formula, symmetry, case, method, remark, result, measured
Ti3PdAl2, Cmmm, -, HSE06 hybrid DFT, -, density of states within about 0.2 eV of the Fermi level 0.679 states/eV per atom, -
CoPd5, "Cmmm, #65", -, HSE06 hybrid DFT, -, density of states within about 0.2 eV of the Fermi level 0.362 states/eV per atom; spin polarisation near the Fermi level -49.95 %; largest spin moment on one atom 2.551 μB, -
GdFeO3-type BiMnO3 (1 0 0), -, t_film = 11.2 Å, DFT-LDA, -, density of states within about 0.2 eV of the Fermi level 0.150 states/eV per atom; spin polarisation near the Fermi level 100 %; largest spin moment on one atom 3.567 μB, -
Heusler TaCo2Al, -, -, PBEsol+SOC, -, "density of states within about 0.2 eV of the Fermi level 0.464 states/eV per atom; largest spin moment on one atom 0.971 μB; largest orbital moment on one atom, in size 0.055 μB", ordered moment = 0.75 μB (for Co)
AuBi, "Fm-3m, #225", -, r2SCAN meta-GGA, -, density of states within about 0.2 eV of the Fermi level 0.473 states/eV per atom; mean Fermi velocity 13.34 10⁵ m/s, -
La2ZnSi (0 1 0), "P21/m, #11", t_film = 10.3 Å, vdW-DF3-opt1, -, density of states within about 0.2 eV of the Fermi level 1.023 states/eV per atom, -
Y2SnN (11-20), "R-3m, #166", t_film = 3.5 Å, r2SCAN meta-GGA, -, density of states within about 0.2 eV of the Fermi level 0.447 states/eV per atom, -
Pd4Cu3Sn2, "C2/m, #12", -, DFT (PBEsol), -, density of states within about 0.2 eV of the Fermi level 0.291 states/eV per atom; shear modulus (Hill average) 48.97 GPa; Young's modulus (Hill average) 133.7 GPa; Poisson's ratio (Hill average) 0.365; longitudinal speed of sound in a polycrystal 4.634 km/s; transverse speed of sound in a polycrystal 2.138 km/s, -
Ag2Al, "C2/m, #12", -, r2SCAN+rVV10, -, density of states within about 0.2 eV of the Fermi level 0.265 states/eV per atom, -
CaGa2Sn (0 0 1), "Pnma, #62", t_film = 11.3 Å, r2SCAN meta-GGA, doubtful, density of states within about 0.2 eV of the Fermi level 0.379 states/eV per atom, -
Zr4NbN4 (1 0 0), "I4/m, #87", t_film = 14.1 Å, DFT (PBEsol), -, density of states within about 0.2 eV of the Fermi level 0.422 states/eV per atom, -
PuRu2Si2, I4/mmm, "(100) surface, 8.2 Å film", r2SCAN meta-GGA, -, density of states within about 0.2 eV of the Fermi level 1.201 states/eV per atom; spin polarisation near the Fermi level 57.15 %; largest spin moment on one atom 5.268 μB, -
NbCo2Ga, Fm-3m, "(110) surface, 6.2 Å film", BEEF-vdW, -, density of states within about 0.2 eV of the Fermi level 0.847 states/eV per atom; spin polarisation near the Fermi level -3.98 %, -
Zr6AlAs2, -, "thin (10-10)-oriented layer, ≈13-Å-thick layer, indices in the ordered crystal's lattice basis", HISS, -, density of states within about 0.2 eV of the Fermi level 0.533 states/eV per atom, -
ThRuSi3 (1 0 0), "I4mm, #107", t_film = 6.3 Å, DFT (PBEsol), -, density of states within about 0.2 eV of the Fermi level 0.441 states/eV per atom, -
RuCoNi, "I4mm, #107", -, DFT (PBEsol), -, density of states within about 0.2 eV of the Fermi level 1.396 states/eV per atom; mean Fermi velocity 3.045 10⁵ m/s; spin polarisation near the Fermi level -6.81 %; shear modulus (Hill average) 142.7 GPa; Young's modulus (Hill average) 362.4 GPa; elastic constant C11 481.9 GPa, -